Calculated properties

formula & space group & case & method & remark & result & experiment \\
\hline
half-Heusler yttrium platinum antimonide & - & biaxially strained by +2% in the (001) plane & DFT (PBE) & - & calculated E$_g$ 0.0 eV & unstrained YPtSb (F-43m): band gap 0.16 eV (high-temperature resistivity) \\
cadmium zinc sulfide Cd$_3$ZnS$_4$ & Pm & - & DFT (PBEsol) & - & minimum first-shell coordination distance d$_{min}$ of Cd 2.493 Å; longest Cd–X distance (X = first-shell neighbor) 2.544 Å & - \\
SnGeO$_4$ & Pmn2$_1$ & biaxially strained by +2% in the (010) plane & GW (G0W0@PBE) & - & calculated lowest direct band-gap energy E$_{dir}$ 1.631 eV & - \\
barium ruthenium tantalum oxide Ba$_2$RuTaO$_6$ & Fm$\bar{3}$m & under uniaxial strain of +3% in the [001] direction & PET-OMat-S (machine-learned potential) & - & strain-induced change in total energy 7.182 meV per atom; uniaxial stress σ (positive in tension) 5.495 GPa & - \\
TiHfS$_2$Se$_2$ & - & two-dimensional crystal & HSE06 hybrid DFT & - & calculated lowest direct band-gap energy E$_{dir}$ 0.920 eV & - \\
GeSi$_7$ & Amm2 & biaxially strained by -0.5% in the (100) plane & GFN1-xTB (tight binding) & - & calculated E$_g$ 0.2 eV & - \\
intermetallic CoPt$_2$Cu & P$\bar{6}$m2 & - & EAM (force field) & - & frequency of the lowest Γ-point optical mode (negative values denote imaginary frequencies) 48.28 cm^-1 & - \\
scandium lutetium oxide ScLuO$_3$ & R32 & - & MACE-MPA-0+D3(BJ) (machine-learned potential) & - & E$_{form}$ -3.8 eV atom⁻¹ & - \\
strontium zinc antimonide SrZn$_2$Sb$_2$ & P$\bar{3}$m1 & - & PET-OMat-S (machine-learned potential) & - & cell volume per atom 28 A^3/atom & volume 27.06 Å³/atom (diffraction) \\
intermetallic BaHfZn$_2$ & P4/mmm & under uniaxial strain of -2% in the [110] direction & DFT (PBEsol) & - & average DOS within approximately ±0.2 eV of the Fermi level 0.605 states/eV per atom; mean magnitude of the group velocity on the Fermi surface 4.172 10⁵ m/s; strain-induced change in total energy 2.368 meV per atom; uniaxial stress σ (positive in tension) -1.749 GPa & - \\
Zn$_3$PSb & Pmm2 & biaxially strained by -1.2% in the (001) plane & DFT-LDA & - & cell volume per atom 20 A^3/atom & - \\
bismuth scandium aluminum oxide Bi$_2$ScAlO$_6$ & P4/mmm & - & DFT (PBEsol) & - & cell volume per atom 12 A^3/atom & - \\
ZnInGaTe4 & C2 & -1.5% biaxial strain in the (001) plane & r2SCAN meta-GGA & doubtful & conduction-band effective mass 0.24 m₀ & - \\
CdZnTe2 & Pmm2 & +0.5% biaxial strain in the (001) plane & DFT (PBEsol) & - & calculated E$_g$ 0.7 eV & - \\
NaNdBiI & P4/mmm & - & MACE-MPA-0 (machine-learned potential) & - & bulk modulus 35 GPa & - \\
Mg4Zn3O7 & R-3m & R-3m order with 29% unlike pairs & rigid-ion Morse (force field) & - & cell volume per atom 9 A^3/atom & - \\
sodium aluminum silicide NaAlSi & P4/nmm & under uniaxial strain of +0.75% in the [001] direction & DFT (PBEsol) & without LO-TO splitting & highest phonon wavenumber at q = 0 (without LO–TO splitting) 399 cm^-1 & - \\
ZrHf$_2$CN$_2$ & I4mm & - & SCAN & - & average DOS within approximately ±0.2 eV of the Fermi level 0.229 states/eV per atom & - \\
α-quartz SiO2 & P3221 & -2% biaxial strain in the (0001) plane & PET-MAD-S 1.6 (machine-learned potential) & without LO-TO splitting & highest phonon wavenumber at q = 0 (without LO–TO splitting) 1116 cm^-1 & unstrained SiO2 (P3221): highest zone-centre phonon 1157 cm⁻¹ (1.5 K, infrared reflectivity fit) \\
MnZn5O6 & P3m1 & +1.5% uniaxial strain along [11-20] & PET-OMat-S (machine-learned potential) & - & cell volume per atom 13 A^3/atom & - \\
TiSiO4 & P2 & -0.8% uniaxial strain along [010] & revPBE & - & calculated E$_g$ 4.1 eV & - \\
tungsten disulphide & P6$_3$/mmc & at a pressure of 3 GPa & PBE+D3(BJ) & - & a-axis length 3.129 Å; cell parameter along the c axis 11.77 Å; calculated density 8.252 g/cm^3; average nearest-neighbour interatomic distance 2.398 Å; minimum first-shell coordination distance d$_{min}$ of W 2.398 Å; longest W–X distance (X = first-shell neighbor) 2.398 Å & WS2 (tungstenite, P63/mmc) at ambient pressure: a = 3.18 Å; WS2 (tungstenite, hexagonal, P63/mmc) at ambient pressure: density 7.5 g/cm³ (283 K) \\
tantalum hafnium silicide TaHfSi$_2$ & R$\bar{3}$m & - & MACE-MPA-0 (machine-learned potential) & - & bulk modulus 123 GPa & - \\
aluminum indium nitride Al$_3$InN$_4$ & Pm$\bar{3}$m & under uniaxial strain of -1% in the [110] direction & DFT-LDA & without LO-TO splitting & highest phonon wavenumber at q = 0 (without LO–TO splitting) 772 cm^-1 & - \\
paraelectric LN & - & - & r2SCAN meta-GGA & - & cell volume per atom 11 A^3/atom & volume 10.29 Å³/atom (diffraction) \\
MoZrTaS6 & - & 2D sheet, in the unit cell of MoZrTaSe6 & DFT (PBE) & - & average nearest-neighbour interatomic distance 2.489 Å; z$_{max}$ − z$_{min}$ of the atomic positions 2.933 Å; average S-site bond length (3 nearest neighbors) 2.514 Å & - \\
tantalum(IV) sulfide & R$\bar{3}$m & - & DFT-LDA & - & average DOS within approximately ±0.2 eV of the Fermi level 0.468 states/eV per atom; mean magnitude of the group velocity on the Fermi surface 5.500 10⁵ m/s & - \\
zirconium iron tin silicide Zr$_3$Fe$_3$SnSi$_5$ & Immm & - & DFT (PBE) & - & E$_{form}$ -0.6 eV atom⁻¹ & - \\
Bi$_2$OS$_2$ & - & two-dimensional crystal & HSE06@PBE & - & calculated E$_g$ 1.3 eV & - \\
FeMnPdNi & Pmmm & +1% uniaxial strain along [010] & DFT (PBE) & - & longest Mn–X distance (X = first-shell neighbor) 2.694 Å; ⟨ε$_⊥$⟩ -0.357 % & - \\
intermetallic ScTiPt$_2$ & Amm2 & - & DFT (PBEsol) & - & E$_{form}$ -1.0 eV atom⁻¹ & - \\
boron nitride & P$\bar{6}$m2 & biaxially strained by -0.8% in the (0001) plane & DFT-LDA & - & calculated lowest direct band-gap energy E$_{dir}$ 4.327 eV & BN (hexagonal (layered), P63/mmc): smallest direct gap 6.42 eV (film, 300 K, photocurrent excitation spectroscopy) \\